cesium tetrachloromanganate(II) (I4/mmm) by DFT-PBE -> net magnetic moment μ 0.00 μ_B/atom
Cs5CoO4 (I-4) by DFT-PBE -> volume 37.1 Å³/atom
LiAgCl2 (P63mc) by DFT-HSE06 -> theoretical band-gap energy 4.24 eV
O3-potassium chromite by r²SCAN+rVV10 -> mass density 4.33 g/cc, energy above the convex hull of competing phases -70 meV/atom, E_coh per atom 4.80 eV/atom
Ta4WPt2Ge (I4/mcm) by DFT-r2SCAN -> E_form -0.37 eV/atom
CdAu2HfO4 (P2/m) by HSE06+D3 -> theoretical direct band gap 2.79 eV, mass density 10.55 g/cc, energy above the convex hull of competing phases 149 meV/atom
SrAgO2 (P4/mmm) by r²SCANh -> mass density 6.41 g/cc
Bi2FeO2F4 (Cmce) by r²SCAN+U -> net magnetic moment μ 0.00 μ_B/atom
cubic perovskite strontium cobaltite (Pm-3m), double counting: fixed, kelvin: 1200 by PBEsol+DMFT at 1200 K with a fixed double counting -> magnetic-ion character at the poorer band edge in DMFT, set to 0 if gapless or if a wide band determines the gap 0.0 %
low-temperature 2H-barium manganite by r²SCAN+U -> volume 13.8 Å³/atom [experiment: volume = 13.46 Å³/atom (diffraction)]
MnGeTe3 (R-3), double counting: fixed, kelvin: 600 by PBEsol+DMFT at 600 K with a fixed double counting -> magnetic-ion character at the poorer band edge in DMFT, set to 0 if gapless or if a wide band determines the gap 0.0 %
Sr2CuO2Cl2 (I4/mmm) by DFT-r2SCAN -> theoretical direct band gap 1.24 eV
Ag2IBr (P3m1) by r²SCAN+rVV10 -> mass density 5.46 g/cc, energy above the convex hull of competing phases 53 meV/atom, E_coh per atom 2.62 eV/atom
CaGe2Cl4 (R-3m) by HSEsol -> net magnetic moment μ 0.00 μ_B/atom
PdRhF6 (R-3) by DFT-r2SCAN -> net magnetic moment μ 0.00 μ_B/atom
TbCuGe (P-6m2) by DFT-r2SCAN -> volume 19.4 Å³/atom
YZnAlSi2 (P3m1) by DFT-r2SCAN -> shear elastic modulus 47 GPa, modulus of elasticity in tension 119 GPa
LiPbF3 (R-3c) by r²SCAN+rVV10 -> theoretical direct band gap 4.57 eV
Na2Mn2As2O7(AsO4) (P1) by r²SCAN+U -> E_form -1.75 eV/atom
mercurous oxide (C2/c) by r²SCAN+rVV10 -> volume 19.0 Å³/atom
MnRuI6 (P312) by r²SCAN+U+rVV10 -> E_form -0.36 eV/atom
CsNa2Sb (P-3m1) by r²SCAN+rVV10 -> mass density 3.43 g/cc, energy above the convex hull of competing phases 6 meV/atom, E_coh per atom 2.02 eV/atom
YCo4Ni (P-6m2) by DFT-r2SCAN -> net magnetic moment μ 1.12 μ_B/atom
tin sesquioxide (C2/m) by DFT-PBE -> net magnetic moment μ 0.00 μ_B/atom